First-principles data

When Al2Mo2AgCu3 in P4mm is calculated with SG4, the near-Fermi-level density of states (DOS, window half-width ≈ 0.2 eV) is 0.425 states/eV per atom.
We ran SCAN on Si2CSn in Pmm2 (remark: doubtful: the average over energy may be far from the value at the Fermi level itself, and can even change the other way) and found that its near-Fermi-level density of states (DOS, window half-width ≈ 0.2 eV) is 0.403 states/eV per atom.
We ran TM on 1T-palladium diselenide and found that its near-Fermi-level density of states (DOS, window half-width ≈ 0.2 eV) is 0.398 states/eV per atom and its average band velocity magnitude at EF is 5.377 10⁵ m/s.
When Zr4VN5 in R-3m is calculated with WC, the near-Fermi-level density of states (DOS, window half-width ≈ 0.2 eV) is 0.458 states/eV per atom.
When Pt4NiHg in P4/mmm (on the lattice of Pt4NiZn) is calculated with MGGAC, the near-Fermi-level density of states (DOS, window half-width ≈ 0.2 eV) is 0.519 states/eV per atom, the spin polarisation near the Fermi level is -26.66 % and the maximum local spin moment is 0.999 μ_B.
We ran r2SCAN meta-GGA on Mg2TaSe3 in P-3m1 and found that its near-Fermi-level density of states (DOS, window half-width ≈ 0.2 eV) is 0.331 states/eV per atom, its Voigt–Reuss–Hill shear modulus is 44.87 GPa, its isotropic Young's modulus in the Voigt–Reuss–Hill (VRH) scheme is 114.9 GPa, its C11 is 139.8 GPa, its C12 is 49.59 GPa and its C13 is 67.22 GPa.
Experiment gives unstrained FePd3 (ordered AuCu3 type, Pm-3m) an ordered moment of 2.73 μB (for Fe). We ran PBEsol+SOC on L12 FePd3 in Pm-3m (-0.8% axial strain in the [110] direction) and found that its near-Fermi-level density of states (DOS, window half-width ≈ 0.2 eV) is 0.905 states/eV per atom, its maximum local spin moment is 3.243 μ_B and its maximum on-site orbital magnetic moment (absolute value) is 0.075 μ_B.
We ran HSE06 hybrid DFT on WTaTe4 in Cmm2 (on the lattice of WTiTe4) and found that its near-Fermi-level density of states (DOS, window half-width ≈ 0.2 eV) is 0.321 states/eV per atom.
We ran DFT (PBEsol) on ordered Ba0.5Sr0.5Si2 in P2/m and found that its near-Fermi-level density of states (DOS, window half-width ≈ 0.2 eV) is 0.276 states/eV per atom.
When CaLaNi4As4 in P4/mmm is calculated with vdW-DF-cx, the near-Fermi-level density of states (DOS, window half-width ≈ 0.2 eV) is 0.510 states/eV per atom.
We ran DFT (PBEsol) on RuCo2NiGe2 in P3m1 and found that its near-Fermi-level density of states (DOS, window half-width ≈ 0.2 eV) is 0.771 states/eV per atom, its spin polarisation near the Fermi level is -20.40 %, its maximum local spin moment is 0.463 μ_B, its spin-orbit-induced magnetic anisotropy energy (positive for an easy axis) is -0.005 meV per atom, its magnetocrystalline anisotropy energy density (positive for an easy axis) is -0.072 MJ/m³ and its orbital moment of the most magnetic element is 0.008 μ_B.
We ran DFT-LDA on NaHf2Cl6 in P-31m and found that its near-Fermi-level density of states (DOS, window half-width ≈ 0.2 eV) is 0.773 states/eV per atom.